Calculated properties

1. InGaSSe [P63mc], sheet, 1 layer: HSE06@PBE calculated lowest direct band-gap energy E_dir 2.772 eV
2. Pd1 S1 Se1 [Pca21], (100) facet, slab thickness = 8.5 Å: DFT-PBEsol (remark: doubtful: the gap is so narrow that the bands may be crossed or inverted) calculated lowest direct band-gap energy E_dir 0.106 eV [expt.: bulk Pd1 S1 Se1 (alloy, Pbca): band gap 0.65 eV]
3. monoclinic GaAlO3, (001) facet, slab thickness = 11.0 Å: SCAN calculated lowest direct band-gap energy E_dir 2.199 eV [expt.: GaAlO3 (alloy, R-3c): band gap 6.45 eV (film, XPS energy-loss onset)]
4. brookite TiO2 [Pbca], (010) surface, 13.8 Å film: DFT-PBE calculated lowest direct band-gap energy E_dir 2.286 eV [expt.: bulk TiO2 (brookite, Pbca): band gap 3.0 eV]
5. O4 Sn1 Ti1 [Cmmm]: DFT-r2SCAN calculated lowest direct band-gap energy E_dir 2.164 eV
6. As1 P1 Si1 Zn1 [R3m], (11-20) facet, slab thickness = 7.8 Å: PBE+D3 (remark: doubtful: the gap is so narrow that the bands may be crossed or inverted) calculated lowest direct band-gap energy E_dir 0.250 eV
7. As2 Ba2 Cd1 [Cmc21], (100) facet, slab thickness = 6.8 Å: HSE06@PBE calculated lowest direct band-gap energy E_dir 1.345 eV
8. Mg3 S1 Se2 [P-3m1], (10-10) facet, slab thickness = 13.1 Å: LAK calculated lowest direct band-gap energy E_dir 1.162 eV
9. As1 In2 N1 [R3m], (11-20) facet, slab thickness = 3.9 Å: DFT-r2SCAN calculated lowest direct band-gap energy E_dir 1.791 eV
10. trirutile-type MgTa2O6, (001) facet, slab thickness = 18.5 Å: HSE06@PBE calculated lowest direct band-gap energy E_dir 4.714 eV [expt.: MgTa2O6 (P42/mnm): optical gap 4.28 eV (at an unstated temperature, from the absorption edge in transmission, on a single crystal)]
11. zinc-blende MgTe, (110) facet, slab thickness = 6.9 Å: DFT-HSE06 calculated lowest direct band-gap energy E_dir 3.125 eV [expt.: bulk MgTe (F-43m): band gap 3.5 eV (quoted in the Experimental column of Table 1)]
12. Mg3ZnO4 [P3m1], (11-20) surface, 6.4 Å film: TPSS calculated lowest direct band-gap energy E_dir 2.555 eV